* WSeTe (#156): hybrid DFT (HSE06) calculated minimum vertical band gap 0.942 eV
* Y2TaNbO8 (#5): LAK calculated minimum vertical band gap 4.534 eV
* Ge4STeSe2 (#6), -1% isotropic strain within the (001) plane: SCAN calculated minimum vertical band gap 0.796 eV
* Nb2O5 (#65), +2.4% [100] uniaxial strain: DFT (r2SCAN) calculated minimum vertical band gap 2.565 eV [measured: unstrained Nb2O5 (orthorhombic, Pbam): band gap 3.5 eV]
* ordered Mg0.25Zn0.75O (#156), -0.5% isotropic strain within the (0001) plane: optB88-vdW calculated minimum vertical band gap 1.179 eV [measured: Mg0.25Zn0.75O (alloy, wurtzite, P63mc): band gap 3.8 eV (film, 300 K, optical absorption)]
* YGaO3 (#194), at a pressure of 3 GPa: DFT (r2SCAN) calculated minimum vertical band gap 3.717 eV
* Cs2PdC2 (#164): GW (G₀W₀@LDA) calculated minimum vertical band gap 2.352 eV
* AgInW2O8 (#13), -2.4% biaxial (001) strain at constant perpendicular cell length: WC calculated minimum vertical band gap 1.899 eV [measured: AgInW2O8 (P2/c): band gap 3.12 eV (nanostructure, UV-vis diffuse reflectance)]
* monoclinic Ga2S3 (#9): DFT (PBE) calculated minimum vertical band gap 1.742 eV [measured: band gap 2.8 eV]
* LiNbS3 (#148), +0.75% [1-100] uniaxial strain: HSE06@PBE calculated minimum vertical band gap 2.097 eV
* K3PS2Se2 (#42): DFT-LDA calculated minimum vertical band gap 1.921 eV
* ReO3-type WO3: GW (G₀W₀@PBE) calculated minimum vertical band gap 2.139 eV [measured: WO3 (P21/c): smallest direct gap 3.5 eV (direct optical gap, photoelectrochemical)]
* ordered Sn0.25Si0.75C (#215), uniaxially strained by -3.6% along [111], zero transverse strain: DFT-LDA calculated minimum vertical band gap 1.679 eV
* In2Ga2PSbAs2 (C2), at 4 GPa: DFT (PBEsol) calculated minimum vertical band gap 0.355 eV
* KBiCl4, nanosheet: HSE06@PBE calculated minimum vertical band gap 3.877 eV
* LaLuY2O6 (#6): hybrid DFT (HSE06) calculated minimum vertical band gap 5.525 eV